Calculations on Na2SiN2 (C2/m) with HSE12s yield a cell volume per atom of 15.6 Å3/atom.
Calculations on ordered Ba0.5Sr0.5Au2 (Immm) with PET-OMat-S (machine-learned potential) yield a cell volume per atom of 28.0 Å3/atom.
With r2SCAN+D4, we obtain for calcium monophosphide (CaP) (P-62m) a cell volume per atom of 24.0 Å3/atom.
With PET-OMAD-S (machine-learned potential), we obtain for RuMoGe2 (P21) a cell volume per atom of 14.6 Å3/atom.
Calculations on SnV5 (Cmmm) with DFT-PBEsol yield a cell volume per atom of 14.1 Å3/atom.
With DFT (r2SCAN), we obtain for Sn4Pd7NiHf4 (P-43m) a cell volume per atom of 17.3 Å3/atom.
Calculations on Zn5CdB2P2O14 (P1) with SevenNet-l3i5 (machine-learned potential) yield a cell volume per atom of 11.8 Å3/atom.
With HISS, we obtain for Pt2Ni6La4SiGe7 (I-42m) a cell volume per atom of 17.2 Å3/atom.
In experiments on CdGeP2 (I-42d), the volume is 22.15 Å³/atom (diffraction). Calculations on cadmium germanium phosphide chalcopyrite with MS-PBEl yield a cell volume per atom of 22.7 Å3/atom.
Calculations on GaInZnMg6 (P-62c) with hybrid DFT (HSE06) yield a cell volume per atom of 20.8 Å3/atom.
With DFT-PBEsol, we obtain for SnCdAsSb (Cc) a cell volume per atom of 31.0 Å3/atom.
Calculations on Hg4PoTe3 (Pm-3m) with DFT (r2SCAN) yield a cell volume per atom of 28.8 Å3/atom.
With PET-OMAD-S (machine-learned potential), we obtain for In3Ag2CuMg6Ba3 (Fmm2) a cell volume per atom of 27.0 Å3/atom.
With r2SCAN+D3(BJ), we obtain for NbTeS (P2/m) a cell volume per atom of 23.1 Å3/atom.
With EAM (force field), we obtain for NiPd2 (P-1) a cell volume per atom of 13.8 Å3/atom.
With SOGGA, we obtain for ScLu3Ge4 (Cm) a cell volume per atom of 19.9 Å3/atom.
With PET-OMat-S (machine-learned potential), we obtain for Mo6BaKTe6 (P-6) a cell volume per atom of 27.2 Å3/atom.
With DFT (r2SCAN), we obtain for In5N2As2Sb (Cm) a cell volume per atom of 23.4 Å3/atom.
With DFT-PBEsol, we obtain for RhVAs (Pnma) a cell volume per atom of 14.0 Å3/atom.
Calculations on Zr6AlN (R-3) with DFT (r2SCAN) yield a cell volume per atom of 20.0 Å3/atom.
With PET-OMAD-S (machine-learned potential), we obtain for C14 Laves phase Tc2Sc (P63/mmc) a cell volume per atom of 16.4 Å3/atom.
As measured, SnO2 (P42/mnm) has a volume of 11.92 Å³/atom (diffraction). With DFT-PBEsol, we obtain for tin dioxide (SnO2) (Pnma) a cell volume per atom of 13.7 Å3/atom.
With DFT (r2SCAN), we obtain for YCaO4 (Cm) a cell volume per atom of 13.5 Å3/atom.
With DFT (r2SCAN), we obtain for ZnCu2GeTe3Se (Cm) a cell volume per atom of 25.8 Å3/atom.